Computed values

1. B2NP in R3m: DFT-PBE calculated minimum direct band gap 1.350 eV
2. Ge2 O6 Sc1 Ta1 in Fm-3m: DFT-PBEsol cell parameter a 7.970 angstrom, mass density 6.129 g cm⁻³, average distance from each atom to its closest neighbor 2.137 angstrom
3. ordered Hg0.5Mg0.5Se0.5Te0.5 in P4/mmm: DFT-PBEsol ΔHf -0.5 eV atom⁻¹
4. B2 IrTi: SevenNet-0 (machine-learned potential) mean atomic volume 15 A^3/atom; vs experiment: IrTi (P4/mmm): volume 14.74 Å³/atom (diffraction)